DFT results

DFT-r2SCAN gives Ir2Pd3 (R-3m, #166) a shear modulus μ of 100 GPa, an E of 264 GPa, a negative ratio of transverse to axial strain of 0.32, a crystal density of 16 g/cm3, a bulk modulus of 247 GPa and an A^U of 0.75.
DFT-r2SCAN gives YPd9Ga2 (P4/mmm, #123) a shear modulus μ of 46.4 GPa, an E of 127 GPa, a negative ratio of transverse to axial strain of 0.37, a crystal density of 10.6 g/cm3, a bulk modulus of 160 GPa and an A^U of 1.5.
DFT-r2SCAN gives CaLa3Ru (Pm-3m) a shear modulus μ of 16.6 GPa, an E of 43.5 GPa, a negative ratio of transverse to axial strain of 0.32, a crystal density of 5.12 g/cm3, a bulk modulus of 39.3 GPa and an A^U of 0.01.
DFT-r2SCAN predicts that BaRuZn3 (Pm-3m, #221) has a shear modulus μ of 27.3 GPa, an E of 72.3 GPa, a negative ratio of transverse to axial strain of 0.32, a crystal density of 6.27 g/cm3, a bulk modulus of 68.6 GPa and an A^U of 4.3.
r2SCAN+rVV10 predicts that CsLaS2 (R-3m, #166) has a shear modulus μ of 22.7 GPa, an E of 57.7 GPa, a negative ratio of transverse to axial strain of 0.27, a crystal density of 4.32 g/cm3, a bulk modulus of 41.7 GPa and an A^U of 0.63.
r2SCAN+rVV10 gives C12H10Cl2Cu2N2 (P21/c, #14) a shear modulus μ of 5.9 GPa, an E of 15.9 GPa, a negative ratio of transverse to axial strain of 0.36, a crystal density of 2.19 g/cm3, a bulk modulus of 17.9 GPa and an A^U of 2.7.
DFT-r2SCAN predicts that Mg2RhZn (Cmcm, #63) has a shear modulus μ of 39.7 GPa, an E of 103 GPa, a negative ratio of transverse to axial strain of 0.29, a crystal density of 5.44 g/cm3, a bulk modulus of 82.4 GPa and an A^U of 0.58.
DFT-r2SCAN predicts that double perovskite Sr2YSbO6 has a shear modulus μ of 77.8 GPa, an E of 198 GPa, a negative ratio of transverse to axial strain of 0.27, a crystal density of 5.69 g/cm3, a bulk modulus of 145 GPa and an A^U of 0.12.
DFT-r2SCAN gives PuSe (R-3m, #166) a shear modulus μ of 43.8 GPa, an E of 107 GPa, a negative ratio of transverse to axial strain of 0.22, a crystal density of 10.5 g/cm3, a bulk modulus of 62.3 GPa and an A^U of 2.8. In experiments on PuSe (Fm-3m), the bulk modulus is 98 GPa.
r2SCAN+U gives cubic perovskite LaCrO3 a shear modulus μ of 120 GPa, an E of 301 GPa, a negative ratio of transverse to axial strain of 0.25, a crystal density of 6.82 g/cm3, a bulk modulus of 202 GPa and an A^U of 0.22. Experiment gives LaCrO3 (Pnma) a density of 6.65 g/cm³ (theoretical full density) and a bulk modulus of 188 GPa (high-pressure neutron powder diffraction at room temperature).
DFT-r2SCAN gives La3Ir2 (R-3, #148) a shear modulus μ of 14.4 GPa, an E of 40.3 GPa, a negative ratio of transverse to axial strain of 0.40, a crystal density of 9.97 g/cm3, a bulk modulus of 68.1 GPa and an A^U of 0.51.
DFT-r2SCAN predicts that Zr2Ru3In (P4/mmm) has a shear modulus μ of 88.1 GPa, an E of 229 GPa, a negative ratio of transverse to axial strain of 0.30, a crystal density of 9.77 g/cm3, a bulk modulus of 188 GPa and an A^U of 0.16.
DFT-r2SCAN gives ordered LaGa1.5Al2.5 (P-4m2, #115) a shear modulus μ of 29.1 GPa, an E of 77.0 GPa, a negative ratio of transverse to axial strain of 0.33, a crystal density of 4.98 g/cm3, a bulk modulus of 73.3 GPa and an A^U of 0.47.
r2SCAN+U gives Mg14NiAlO16 (Pmmm, #47) a shear modulus μ of 125 GPa, an E of 300 GPa, a negative ratio of transverse to axial strain of 0.20, a crystal density of 3.82 g/cm3, a bulk modulus of 168 GPa and an A^U of 0.16.
r2SCAN+rVV10 gives ZrSnTe4 (Cmc21) a shear modulus μ of 16.9 GPa, an E of 41.5 GPa, a negative ratio of transverse to axial strain of 0.23, a crystal density of 6.23 g/cm3, a bulk modulus of 23.1 GPa and an A^U of 0.97.
r2SCAN+rVV10 gives cubic perovskite RbSrCl3 a shear modulus μ of 11.1 GPa, an E of 28.9 GPa, a negative ratio of transverse to axial strain of 0.30, a crystal density of 2.63 g/cm3, a bulk modulus of 24.3 GPa and an A^U of 4.0.